DFT results

| crystal | symmetry | system | lab value | functional | remark | result |
|---|---|---|---|---|---|---|
| orthorhombic Zr2Ag2Mg3Sn | Fmmm | on the lattice of Zr2Ag2In3Sn | - | rMS-RPBEl | - | density of states within about 0.2 eV of the Fermi energy 0.640 states/eV per atom |
| trigonal Nb2Au4Cd3 | P-3m1 | - | - | HSE06 | - | theoretical E_g 0.00 eV |
| orthorhombic Cs2PdS2 | Cmc21 | - | - | PBEsol | - | direction-averaged hole mass m_h (harmonic mean) 1.274 m₀ |
| monoclinic ZrSnTeS2Se | Cm | - | - | rVV10 | - | formation enthalpy -0.78 eV atom⁻¹ |
| orthorhombic CO2 | Pbcn | - | CO2 (Pa-3): volume 14.82 Å³/atom (150 K, diffraction) | r2SCAN+D3(BJ) | - | atomic volume 14.3 Å^3/atom |
| rhombohedral GaS | R-3m | at 2 GPa | GaS (3-layer polytype, R-3m): band gap 2.55 eV (film, room-temperature photoluminescence) | HSE06+D3 | - | theoretical direct band gap 2.685 eV; direction-averaged hole mass m_h (harmonic mean) 0.409 m₀ |
| rhombohedral Co2RuAl4 | R3m | - | - | PBEsol | - | atomic volume 13.3 Å^3/atom |
| tetragonal Pb2HgS2Te | I-4m2 | - | - | PET-OMat-S (machine-learned potential) | without LO-TO splitting | top zone-centre optical mode 212 cm^-1 |
| cubic Ti6ZnGa | Pm-3 | +3% biaxial strain in the (001) plane | - | SOGGA | - | atomic volume 16.2 Å^3/atom |
| LiAgAl2Se4 | I-4 | - | - | HSE06 | - | single-crystal elastic constant C33 61.17 GPa; single-crystal elastic constant C44 27.78 GPa; VRH Poisson's ratio 0.315; isotropic aggregate V_P 4.183 km/s; isotropic aggregate V_S 2.174 km/s; Debye temperature from elastic wave velocities 251.1 K |
| monoclinic TaV3B4 | Cm | Imm2 order | - | r2SCAN | - | density of states within about 0.4 eV of the Fermi energy 0.290 states/eV per atom; total-energy difference E − E(ordered Cm) -3.658 meV atom⁻¹ |
| tetragonal Ba2AgTl4Al3 | P-4m2 | - | - | PET-OMat-S (machine-learned potential) | - | incompressibility 36 GPa |
| monoclinic Ag2S | C2/m | on the lattice of In2S | - | r2SCAN | - | average nearest-neighbor distance ⟨d_NN⟩ 2.548 Å; average distance from the Ag site to its first coordination shell 2.637 Å |
| tetragonal Dy2Pt5Si2 | P4/mmm | - | - | PET-OMat-S (machine-learned potential) | - | formation enthalpy -1.11 eV atom⁻¹ |
| orthorhombic Au6CdBi | Pmm2 | - | - | r2SCAN | - | formation enthalpy -0.03 eV atom⁻¹ |
| Zr4C2TeSe | P-6m2 | - | - | N12 | - | atomic volume 16.5 Å^3/atom |